Calculated properties

At the DFT (PBEsol) level, GdAgSe$_{2}$ (I4$_{1}$md) (pressure: 1.5 GPa) shows a calculated E$_{gap}$ of 0.2 eV.
At the HSE06 hybrid DFT level, Pt$_{4}$Zr$_{4}$CN (C2/m) (keeping the Hf$_{4}$Zr$_{4}$CN lattice) shows a calculated E$_{gap}$ of 0.0 eV.
At the HSE06 hybrid DFT level, a two-dimensional crystal of HfZrTi$_{2}$Se$_{8}$ (-0.5% in-plane uniaxial strain perpendicular to the shortest lattice vector) shows a calculated E$_{gap}$ of 0.6 eV.
At the HSE06 hybrid DFT level, AgSnTlS$_{3}$ (Cmcm) (biaxially strained by +1.6% in the (001) plane, cell otherwise fixed) shows a calculated E$_{gap}$ of 1.0 eV.
According to HSE06 hybrid DFT, Hg$_{3}$Se$_{2}$Te (P31m) (keeping the Cd$_{3}$Se$_{2}$Te lattice) has a calculated E$_{gap}$ of 0.0 eV.
At the HSE06 hybrid DFT level, MgCd4S4Se (Imm2) shows a calculated E$_{gap}$ of 2.3 eV.
According to DD-RSH-CAM, C6H2Br4 (P21/c) (on the lattice of C6H2Cl4) has a calculated E$_{gap}$ of 5.3 eV.
At the DFT-LDA level, CoCu$_{3}$ (Pm$\bar{3}$m) (noncoplanar tetrahedral spin state) shows a calculated E$_{gap}$ of 0.0 eV.
According to HSE06 hybrid DFT, Pb$_{5}$Se$_{4}$Te (P$\bar{3}$m1) has a calculated E$_{gap}$ of 1.2 eV.
According to HSE06 hybrid DFT, TaWC$_{2}$ (Imm2) (keeping the TaWN$_{2}$ lattice) has a calculated E$_{gap}$ of 0.0 eV.
According to HSE06 hybrid DFT, Ga$_{2}$SbNAs$_{2}$ (P3m1) (keeping the Ga$_{2}$AlNAs$_{2}$ lattice) has a calculated E$_{gap}$ of 0.0 eV.
According to HSE06 hybrid DFT, GeSn$_{2}$Zn$_{3}$O$_{6}$ (P4mm) has a calculated E$_{gap}$ of 2.3 eV.
According to HSE06 hybrid DFT, In$_{5}$Br$_{4}$I (C2/m) has a calculated E$_{gap}$ of 1.8 eV.
According to SCAN0, MgHg$_{2}$ZnTe$_{4}$ (R3m) has a calculated E$_{gap}$ of 1.6 eV.
According to r2SCAN+D3(BJ), C$_{5}$H$_{8}$F$_{4}$N$_{2}$O (C2/c) (pressure: 0.5 GPa) has a calculated E$_{gap}$ of 4.9 eV.
At the HSE06 hybrid DFT level, chalcopyrite zinc silicon diarsenide (ε_[001] = +3.6%, uniaxial) shows a calculated E$_{gap}$ of 1.9 eV. Measurements on unstrained ZnSiAs2 (I-42d) find a band gap of 1.74 eV (experimental pseudodirect gap quoted from Landolt-Börnstein).